Computed values

According to rev-vdW-DF2, GaAl$_4$P$_2$As$_3$ (I$\bar{4}$m2) (ε_[110] = -0.75%, uniaxial) has an atomic volume of 22.1 Å^3/atom.
At the DFT (r2SCAN) level, CsCl-type cobalt monosilicide (Pm$\bar{3}$m) shows an atomic volume of 10.6 Å^3/atom.
At the rVV10 level, ZrTi$_2$S$_2$Se$_4$ (P3m1) shows an atomic volume of 22.7 Å^3/atom.
According to HSE06+D3(BJ), Zr3Ti3Te4 (Amm2) has an atomic volume of 21.5 Å^3/atom.
According to MS-B86bl, Ti$_2$PtSi$_2$ (P4/mbm) has an atomic volume of 14.7 Å^3/atom.
At the DFT (r2SCAN) level, HfTi2Al4 (I4/mmm) shows an atomic volume of 16.9 Å^3/atom.
At the DFT (LDA) level, AuCu4Sn3 (Pmm2) shows an atomic volume of 17.2 Å^3/atom.
According to SCAN+rVV10, CsRbSn$_2$O$_3$ (R$\bar{3}$m) (-2.4% biaxial strain parallel to (10$\bar{1}$0)) has an atomic volume of 23.4 Å^3/atom.
Experiment gives unstrained Ga2O3 (C2/m) a volume of 10.44 Å³/atom (273 K, diffraction). According to DFT (r2SCAN), β-Ga2O3 (C2/m) (+1.5% biaxial strain in the (010) plane) has an atomic volume of 10.7 Å^3/atom.
According to MACE-MPA-0 (machine-learned potential), SnGe$_4$O$_9$ (C2) has an atomic volume of 13.3 Å^3/atom.
At the MACE-MPA-0 (machine-learned potential) level, ZnSiPAs (Cc) shows an atomic volume of 20.8 Å^3/atom.
According to HSE06+D3(BJ), TaZr$_2$Se$_6$ (P$\bar{3}$m1) has an atomic volume of 22.4 Å^3/atom.